First-principles data

Ta2RhNi8 (C2/m); MACE-MPA-0 (machine-learned potential); volume: 12.4 Å³/atom
orthorhombic Hf$_{3}$PN (Cmcm, orthorhombic); HISS; theoretical band gap: 0.00 eV
orthorhombic CrAs$_{2}$ (Pnn2, orthorhombic), at 7.5 GPa; r2SCAN; longest distance from As to its first shell of neighbours: 2.486 Å; change in volume: -6.566 %
rhombohedral Ta$_{3}$WSeTe$_{7}$ (R3m, rhombohedral); rev-vdW-DF2; theoretical band gap: 0.00 eV
monoclinic Co$_{3}$PdNi$_{2}$ (P2/m, monoclinic); r2SCAN+rVV10; net magnetic moment: 1.26 μB/atom
ScTi2NiO6 (R3); PBEsol+SOC; density of states within about 0.2 eV of the Fermi level: 0.505 states/eV per atom; largest spin moment on one atom: 1.229 μB; largest orbital moment on one atom, in size: 0.146 μB
cubic HfMnRhGe (F$\bar{4}$3m, cubic); PET-OMat-S+D3(BJ) (machine-learned potential); formation energy: -0.56 eV/atom
rhombohedral MgHgZn$_{2}$Te$_{4}$ (R3m, rhombohedral); PBEsol; mean electron effective mass: 0.06 m_e
monoclinic C$_{13}$H$_{6}$Cl$_{2}$N$_{3}$O$_{2}$ (P2$_{1}$/c, monoclinic), -1.5% biaxial strain in the (001) plane; HSE06+D3; longest distance from N to its first shell of neighbours: 1.157 Å
rhombohedral TiVN$_{2}$ (R$\bar{3}$m, rhombohedral), +2.4% uniaxial strain along [11-20]; r2SCAN+rVV10; density of states within about 0.2 eV of the Fermi level: 0.548 states/eV per atom; mean Fermi velocity: 4.465 10⁵ m/s
orthorhombic Ti$_{5}$Ru$_{6}$Al (Immm, orthorhombic); HSE06; volume: 14.1 Å³/atom
orthorhombic Ni$_{5}$Cu$_{2}$Au$_{2}$ (Immm, orthorhombic), -1% biaxial strain in the (001) plane; EAM (force field); volume: 12.3 Å³/atom
tetragonal BaMgAu (P4/nmm, tetragonal); PBEsol; bulk modulus: 25 GPa
trigonal B$_{5}$AlSb$_{3}$As$_{3}$ (P3m1, trigonal); mTASK; density of states within about 0.4 eV of the Fermi level: 0.173 states/eV per atom
tetragonal BaPbIrGe$_{2}$ (I4mm, tetragonal); LDA; density of states within about 0.2 eV of the Fermi level: 0.348 states/eV per atom
orthorhombic HfSiCSn (Pmm2, orthorhombic); PBEsol (remark: doubtful); density of states within about 0.2 eV of the Fermi level: 0.609 states/eV per atom
monoclinic Ti$_{5}$Ir (C2/m, monoclinic); HSE06; volume: 16.2 Å³/atom
rhombohedral NiTiO$_{3}$ (R$\bar{3}$, rhombohedral), R-3 order with 62% unlike pairs; PET-OMat-S (machine-learned potential) (remark: not the ground state); energy relative to the R-3 order with 25% unlike pairs: 74.41 meV/atom
TaS2 (R-3m), -2% uniaxial strain along [11-20]; r2SCAN+D3(BJ); volume: 19.5 Å³/atom; vs observed: unstrained TaS2 (Fmm2): volume = 35.06 Å³/atom (diffraction)
triclinic C$_{4}$H$_{6}$N$_{4}$O$_{3}$Se$_{2}$ (P$\bar{1}$, triclinic); r2SCAN+D3(BJ); density: 2.492 g/cm³; mean distance to the nearest neighbour: 1.259 Å; lattice constant a: 5.406 Å; lattice constant b: 8.860 Å; lattice constant c: 9.449 Å; mean distance from the Se site to its first shell of neighbours: 1.781 Å
monoclinic Ga$_{2}$AlN$_{3}$ (Cm, monoclinic), Cm order with 39% unlike pairs; PBEsol; formation energy: -0.92 eV/atom
SrS3 (P-421m); PBEsol; lowest optical phonon at the zone centre (negative if imaginary): 91.53 cm⁻¹
rhombohedral SrCdS$_{2}$O$_{8}$ (R$\bar{3}$, rhombohedral); r2SCAN; shear modulus (Hill average): 31.21 GPa; Young's modulus (Hill average): 80.77 GPa; elastic constant C11: 115.3 GPa; elastic constant C12: 52.97 GPa; elastic constant C13: 46.90 GPa
trigonal Zr$_{2}$Ni$_{4}$ZnAl (P$\bar{3}$m1, trigonal); WC; density of states within about 0.2 eV of the Fermi level: 0.697 states/eV per atom
rhombohedral BaTiP$_{2}$ (R$\bar{3}$m, rhombohedral), on the lattice of BaHfP2; HSE06; bulk modulus: 54 GPa
LiHf2N3 (P-3m1); PBEsol (remark: without LO-TO splitting); highest zone-center phonon frequency: 641 cm-1
tetragonal CaRuAs (P4/nmm, tetragonal); r2SCAN+D3(BJ); lowest optical phonon at the zone centre (negative if imaginary): 139.1 cm⁻¹
hexagonal BaZn$_{2}$Si (P6$_{3}$/mmc, hexagonal); r2SCAN+SOC; volume: 23.5 Å³/atom
triclinic CuMnO$_{2}$ (P$\bar{1}$, triclinic); TPSSh; theoretical band gap: 1.65 eV
Ir4In3Sn3 (P2/m); HSE06; elastic Debye temperature: 270.1 K
orthorhombic Co$_{7}$Ag (Fmm2, orthorhombic); PBEsol+DMFT; largest lasting moment of a d shell in the paramagnet: 0.922 μB; largest instantaneous moment of a d shell: 1.646 μB; mass enhancement of the quasiparticles: 2.477
tetragonal Ba$_{2}$TlO$_{3}$F (P4/nmm, tetragonal); BLYP+D3 (remark: doubtful: the gap is so narrow that the bands may be crossed or inverted); theoretical smallest direct gap: 1.414 eV